Calculated properties

[MS2] WCrNi (Imma): theoretical VBM–CBM gap = 0.00 eV
[DD-RSH-CAM] CS₁₄ (R3̄m), P = 0.5 GPa: theoretical direct gap Eg,dir = 4.617 eV
[HISS] C₁₂H₁₂Cl₄N₂Pd (P1̄): theoretical VBM–CBM gap = 2.90 eV
[PBEsol+D3(BJ)] MgHg₂S₃ (Cc), +1.2% strain applied along the [010] axis: elastic strain energy = 0.396 meV/atom, uniaxial stress σ (positive in tension) = 0.435 GPa
[PET-OMat-S (machine-learned potential)] MgZnPbMnO₆ (R3): cell volume per atom = 11.4 Å³ per atom
[r²SCAN] Yb₂Eu₂Bi₂O (I4/mmm), +4.5% (001) biaxial strain, out-of-plane dimension fixed (remark: 4f moments left out): magnetic moment = 2.00 μ_B/atom
[PET-MAD-S 1.6 (machine-learned potential)] MgSc2S4 (Fd-3m), +3% uniaxial strain along [001], other dimensions held: elastic strain energy = 5.969 meV/atom, uniaxial stress σ (positive in tension) = 2.931 GPa
[r²SCAN] Pd₅Zn (C2/m): electronic density of states near the Fermi level (within about 0.2 eV) = 1.210 states/eV per atom
[LDA] VPtSSe₃ (P3m1): cell volume per atom = 18.9 Å³ per atom
[PET-OMAD-S (machine-learned potential)] AuCu₂Li (I4̄m2), +2.4% (110) biaxial strain, out-of-plane dimension fixed: elastic strain energy = 10.66 meV/atom, ⟨σ∥⟩ (tension positive) = 5.268 GPa
[GGA-PBEsol] SnPtS₄ (Imma), lattice parameters set to SnPtSe₄ values: theoretical direct gap Eg,dir = 1.163 eV
[rev-vdW-DF2] WCl6 (R-3), at 1.5 GPa: theoretical direct gap Eg,dir = 1.429 eV
[GGA-PBEsol] Y₄AsC₂Se (P2/m): cell volume per atom = 19.5 Å³ per atom
[r²SCAN] ordered CdSnAs₀.₅Sb₁.₅ (C2), biaxially strained by -1.5% in the (100) plane: a-axis lattice constant = 14.37 Å, length of lattice vector b = 6.389 Å, c = 6.357 Å, crystal density = 5.700 g/cc, mean nearest-neighbor separation = 2.711 Å, shortest As–neighbor distance in the first coordination shell = 2.649 Å
[r²SCAN] KCu4S3 (P4/mmm), +2% biaxial strain in the (001) plane: a-axis lattice constant = 3.928 Å, c = 9.115 Å, crystal density = 4.598 g/cc, mean nearest-neighbor separation = 2.452 Å, shortest Cu–neighbor distance in the first coordination shell = 2.301 Å, maximum first-shell bond length around copper = 2.887 Å; vs observed: unstrained KCu4S3 (KCu4S3 type, P4/mmm): a = 3.908, c = 9.28 Å (single crystal, X-ray diffraction); unstrained KCu4S3 (tetragonal, P4/mmm): density = 4.565 g/cm³ (X-ray density)
[MACE-MPA-0 (machine-learned potential)] cubic LaFeO₃ (Pm3̄m): cell volume per atom = 12.3 Å³ per atom; vs observed: LaFeO3 (Pnma): volume = 12.14 Å³/atom (275 K, diffraction)
[SCAN] VTi₂NbO₈ (Cmm2) (remark: doubtful: it includes the strain energy of another functional's geometry): formation energy = -3.14 eV atom⁻¹
[SCAN] NiAgAl₄ (P3m1) (remark: doubtful): electronic density of states near the Fermi level (within about 0.2 eV) = 0.292 states/eV per atom
[LDA (VWN)] Hf₄BO₃ (Pm3̄m): electronic density of states near the Fermi level (within about 0.2 eV) = 0.436 states/eV per atom
[PBEsol+DMFT] LiSc₄Ru₂ (R3̄m): theoretical VBM–CBM gap = 0.00 eV
[PET-OMat-S (machine-learned potential)] Mg₂NiAu₃Zn₁₀ (Cm): formation energy = -0.20 eV atom⁻¹
[LDA] C₈H₇BrO₂Ru (P1̄): theoretical direct gap Eg,dir = 2.387 eV
[DD-RSH-CAM] Li2O (Pnma): theoretical VBM–CBM gap = 9.50 eV; vs observed: Li2O (Fm-3m): band gap = 8.0 eV
[LAK] zinc-blende TaC: electronic density of states near the Fermi level (within about 0.2 eV) = 0.300 states/eV per atom, average band velocity magnitude at EF = 7.968 10⁵ m/s
[GGA-PBEsol] FePt₆Cu (P4/mmm): cell volume per atom = 14.2 Å³ per atom
[GGA-PBEsol] La₂FePdGe₄ (Amm2), ferromagnetic: formation energy = -0.74 eV atom⁻¹
[r²SCAN] LaNi (Cmcm), +2% (001) biaxial strain, out-of-plane dimension fixed: electronic density of states near the Fermi level (within about 0.2 eV) = 0.847 states/eV per atom, average band velocity magnitude at EF = 3.860 10⁵ m/s, elastic strain energy = 5.983 meV/atom, ⟨σ∥⟩ (tension positive) = 1.940 GPa
[GGA-PBEsol] MnGeSb2O8 (Cmmm) (remark: not the ground state): cell volume per atom = 11.1 Å³ per atom
[GGA-PBEsol] NdNb₂Al₄ (I4/mmm) (remark: doubtful): cell volume per atom = 18.4 Å³ per atom
[SevenNet-l3i5 (machine-learned potential)] Hf₃Si₂ (P4/mbm): formation energy = -0.81 eV atom⁻¹
[GGA-PBEsol] Nb₂Rh₂InSb (I4̄2d) (remark: doubtful: the gap is so narrow that the bands may be inverted): direction-averaged hole mass mh (harmonic mean) = 0.245 m0
[MACE-MPA-0 (machine-learned potential)] CaSn₂Bi₂ (P6₃/mmc): formation energy = -0.19 eV atom⁻¹